* ordered Ga0.5Al0.5As (space group P3m1, no. 156): DFT (LDA) calculated band gap 0.73 eV
* beta-PbO (space group Pbcm, no. 57), shear strain of +2.25% between the [001] and [100] directions: HSE06@PBE calculated band gap 2.97 eV; vs observed: unstrained PbO (massicot, Pbcm): band gap 2.8 eV
* cesium hafnium fluoride Cs2HfF6 (space group Fm-3m, no. 225), external pressure of 5 GPa: HSE06@PBE calculated band gap 10.21 eV
* SnSSe (space group C2/m, no. 12), -2% [010] uniaxial strain: GW (G0W0 from PBEsol) calculated band gap 1.10 eV; vs observed: SnSSe (alloy, P-3m1): band gap 1.59 eV (nanostructure, diffuse reflectance)
* ordered Ge0.5Si0.5O2 (space group P63, no. 173), (0001) in-plane biaxial strain of -3%, no out-of-plane cell relaxation: HSE06@PBE calculated band gap 6.23 eV
* ordered CdS0.5Se0.5 (space group P-4m2, no. 115): PBE0@PBE calculated band gap 2.38 eV
* Au2PbPSb (space group Amm2): DFT-r2SCAN calculated band gap 0.00 eV
* Zn4SSe2Te (space group P3m1), +2.4% biaxial strain in the (0001) plane: GW (G0W0 from PBE) calculated band gap 1.24 eV
* vacancy-ordered double perovskite SnRb2Br6 (space group Fm-3m, no. 225), (001) plane strained biaxially by -1.5%: GLLB-SC calculated band gap 2.64 eV
* AlGaZnO4 (space group R3m): DFT-PBEsol calculated band gap 1.89 eV
* LuNbO4 (space group P-4m2): rSCAN calculated band gap 1.76 eV
* CdTeMoO6 (space group P-421m), -1.5% biaxial strain in the (001) plane: DFT (LDA) calculated band gap 2.88 eV; vs observed: unstrained CdTeMoO6 (tetragonal, P-421m): band gap 3.59 eV
* Ga4B3P7 (space group Cm, no. 8), -1.5% [001] uniaxial strain: GLLB-SC calculated band gap 1.18 eV
* zirconium tantalum telluride ZrTaTe4 (space group P-3m1, no. 164), under uniaxial strain of +1.5% in the [11-20] direction, other dimensions fixed: DFT (LDA) calculated band gap 0.00 eV
* ordered Ni2In0.5Ga0.5Sn (space group Pmmm, no. 47), keeping the Ni4InGaAl2 lattice: DFT-PBEsol calculated band gap 0.00 eV
* magnesium zinc oxide MgZn2O3 (space group Cm, no. 8): PBE0@PBE calculated band gap 3.88 eV; vs observed: MgZn2O3 (alloy, P63mc): band gap 3.99 eV (film, optical transmission)
* beta-Fe2PO5 (space group I41/amd, no. 141), +1.6% [001] uniaxial strain: DFT-r2SCAN calculated band gap 0.00 eV
* ilmenite-type LiNbO3 (space group R-3), at 12 GPa: DFT-PBE calculated band gap 3.90 eV; vs observed: LiNbO3 (R3c) at ambient pressure: band gap 4.0 eV (approximate)
* GeSi2O6 (space group C222, no. 21), under uniaxial strain of +3% in the [010] direction, other dimensions fixed: HSE06@PBE calculated band gap 6.15 eV
* barium aluminum hafnium oxide BaAl2HfO6 (space group Imm2, no. 44): HSE06@PBE calculated band gap 5.71 eV
* ZnSiSe3 (space group Cm, no. 8), external pressure of 0.5 GPa: r2SCAN+rVV10 calculated band gap 0.66 eV
* ordered NaAuTe0.5Se0.5 (space group P4mm, no. 99), external pressure of 0.5 GPa: PBEsol0 (remark: doubtful: the k-mesh, or the interpolation on it, may be too coarse) calculated band gap 0.68 eV
* InAlP2 (space group P-4m2), +2% uniaxial strain along [001], other dimensions held: GW (G0W0 from PBEsol) calculated band gap 2.13 eV; vs observed: Al0.5In0.5P (alloy, F-43m): smallest direct gap 2.61 eV (film, 6e+17 carriers per cm³, p-type cladding layer in laser structure, photoreflectance)
* B1 PbSe: DFT-HSE06 calculated band gap 0.72 eV; vs observed: band gap 0.27 eV (halite)